DFT results

TaRuAl (P-62m, No. 189) | GGA-PBEsol | atomic volume: 15 Å³ per atom
C54 TiGe2 (Fddd, No. 70) | GGA-PBEsol | atomic volume: 15 Å³ per atom; vs lab value: volume = 15.97 Å³/atom (diffraction)
CdTe (P42/mnm, No. 136) | r²SCAN | atomic volume: 37 Å³ per atom; vs lab value: CdTe (F-43m): volume = 34.01 Å³/atom (diffraction)
GaAl4N5 (I-4) | SevenNet-l3i5 (machine-learned potential) | atomic volume: 11 Å³ per atom